Q: What does PBE give for ordered Zr<sub>1.5</sub>Ti<sub>0.5</sub>O<sub>3</sub>Te (Pm) ((010) biaxial strain, ε<sub>∥</sub> = +1.6%, ε<sub>⊥</sub> = 0)?
A: The calculated energy gap is 0.0 eV.

Q: What does LAK give for fcc Co?
A: The DOS within ~0.2 eV of E<sub>F</sub> is 0.625 states/eV per atom, the Fermi-surface average of v<sub>F</sub> is 5.365 10⁵ m/s, the spin polarisation near the Fermi level is -60.95 %, the Hill shear modulus is 93.31 GPa, the aggregate Young's modulus Y (VRH) is 239.5 GPa and the second-order elastic constant C<sub>11</sub> is 241.3 GPa.
In the lab, it shows a Young's modulus of 199.7 GPa (β (fcc), 298 K) and a C11 of 225 GPa (298 K). In the lab, Co (P63/mmc) shows a shear modulus of 76.532 GPa.

Task: estimate the GFN1-xTB (tight binding) result for Al<sub>3</sub>PAs<sub>2</sub> (Imm2) (-1% uniaxial strain parallel to [100]).
Answer: strain energy per atom 0.599 meV per atom and stress along the uniaxial loading direction (positive for tension) -0.906 GPa

Task: estimate the r2SCAN result for Lu<sub>2</sub>YSc<sub>3</sub>O<sub>9</sub> (P3m1) (biaxial ε<sub>∥</sub> = -1.5%, (0001) plane).
Answer: lattice strain perpendicular to the (0001) planes 1.736 %

Task: estimate the GW (G0W0@PBE) result for ordered PbZr<sub>0.5</sub>Ti<sub>0.5</sub>O<sub>3</sub> (P4/mmm).
Answer: calculated direct band gap 2.589 eV

Q: What does PET-OMat-S+D3(BJ) (machine-learned potential) give for LiOH (P4/nmm) (biaxial ε<sub>∥</sub> = -2%, (001) plane)?
A: The average volume per atom is 8 A^3/atom.
Experiment gives unstrained LiOH (P4/nmm) a volume of 9.08 Å³/atom (diffraction).

Q: What does PBE give for NaLaTi<sub>2</sub>O<sub>6</sub> (P4/mmm) (biaxial ε<sub>∥</sub> = -1%, (110) plane)?
A: The average volume per atom is 12 A^3/atom.

Q: What does SevenNet-0 (machine-learned potential) give for zinc-blende GaSb (F-43m)?
A: The average volume per atom is 30 A^3/atom.